| Formula | Symmetry | System | Method | Remark | Result | measured |
|---|---|---|---|---|---|---|
| ZnSr2BaF8 | P2/m, monoclinic | neutral F vacancy defect (Vac_F) (3-fold site), calculated in a cell of 36 atoms | HSE06 | - | computed widest DOS gap near the Fermi level E_F 4.882 eV; computed HOMO-LUMO energy gap ΔE_HL 1.539 eV; net spin magnetization integrated over the cell 1 μ_B; maximum local spin moment 0.165 μ_B | - |
| Al2S3 (aluminum sulfide) | C2/m, monoclinic | - | DD-RSH-CAM | - | computed widest DOS gap near the Fermi level E_F 3.128 eV; computed HOMO-LUMO energy gap ΔE_HL 3.128 eV | Al2S3 (wurtzite): band gap 4.1 eV (298 K) |
| Sn3PbS4 | Pm, monoclinic | - | mBEEF | - | computed widest DOS gap near the Fermi level E_F 0.711 eV; computed HOMO-LUMO energy gap ΔE_HL 0.711 eV | - |
| CsAlTe3 | P21/c | neutral Ar interstitial, 40-atom cell | r2SCAN | - | computed widest DOS gap near the Fermi level E_F 1.574 eV; computed HOMO-LUMO energy gap ΔE_HL 1.574 eV | - |
| Zn4CdS5 | Cm, monoclinic | neutral antisite Cd on the Zn sublattice (Cd_Zn) (site 1 of 4), calculated in a cell of 30 atoms | EV93 | - | computed widest DOS gap near the Fermi level E_F 2.458 eV; computed HOMO-LUMO energy gap ΔE_HL 2.458 eV | Zn4CdS5 (alloy, F-43m): band gap 3.25 eV (film, 190 nm, optical absorption) |
| AlCd2LiSe4 | I-4, tetragonal | - | HSE06 | - | computed widest DOS gap near the Fermi level E_F 2.722 eV; computed HOMO-LUMO energy gap ΔE_HL 2.722 eV | - |
| Al2SnO4 | Ama2, orthorhombic | neutral Sn vacancy defect (Vac_Sn), calculated in a cell of 42 atoms | rev-vdW-DF2 | - | computed widest DOS gap near the Fermi level E_F 2.704 eV; computed HOMO-LUMO energy gap ΔE_HL 0.895 eV | - |
| Si5CGe4 | I-4 | - | HSE06 | - | computed widest DOS gap near the Fermi level E_F 1.163 eV; computed HOMO-LUMO energy gap ΔE_HL 1.163 eV | - |
| SiO2 (silica) | Ibam, orthorhombic | Se-for-Si substitution (Se_Si) (site 1 of 2), 1 out of 12 | HSE06 | - | computed widest DOS gap near the Fermi level E_F 5.010 eV; computed HOMO-LUMO energy gap ΔE_HL 5.010 eV | undoped SiO2 (amorphous, fused silica): band gap 8.9 eV |
| SnPb3Se3Te | Amm2, orthorhombic | - | PBEsol | doubtful: the k-points may have missed a band edge, or a crossing of bands | computed widest DOS gap near the Fermi level E_F 0.288 eV | - |
| In4CdMgO8 | C2/m, monoclinic | Ge-for-In substitution (Ge_In) (6-fold site), 1 out of 8 | HSE06 | - | computed widest DOS gap near the Fermi level E_F 1.513 eV; computed HOMO-LUMO energy gap ΔE_HL 0.000 eV | - |
| Ge4S2SeTe | Cc, monoclinic | Bi-for-Te substitution (Bi_Te), 1 out of 4 | HSE06 | - | computed widest DOS gap near the Fermi level E_F 0.449 eV; computed HOMO-LUMO energy gap ΔE_HL 0.000 eV | - |
| post-perovskite sodium zinc fluoride | Cmcm, orthorhombic | neutral F vacancy defect (Vac_F) (site 2 of 2), calculated in a cell of 30 atoms | HSE06 | - | computed widest DOS gap near the Fermi level E_F 4.013 eV; computed HOMO-LUMO energy gap ΔE_HL 1.156 eV; net spin magnetization integrated over the cell 1 μ_B; maximum local spin moment 0.143 μ_B | - |
| SrH4N2 | Fddd, orthorhombic | - | PBEsol | doubtful: it relaxed to a cell whose proportions differ from the given one's by over 8% | computed widest DOS gap near the Fermi level E_F 2.270 eV; computed HOMO-LUMO energy gap ΔE_HL 2.270 eV | - |
| AgAlO2 (silver aluminate) | P63/mmc, hexagonal | Tl-for-Al substitution (Tl_Al), 1 out of 8 | PBEsol | - | computed widest DOS gap near the Fermi level E_F 1.139 eV; computed HOMO-LUMO energy gap ΔE_HL 1.139 eV | undoped AgAlO2 (Pna21): band gap 2.95 eV (powder) |
| Al3GaP2As2 | P-4m2, tetragonal | neutral antisite Al on the Ga sublattice (Al_Ga), calculated in a cell of 32 atoms | DD-RSH-CAM | - | computed widest DOS gap near the Fermi level E_F 2.196 eV; computed HOMO-LUMO energy gap ΔE_HL 2.196 eV | - |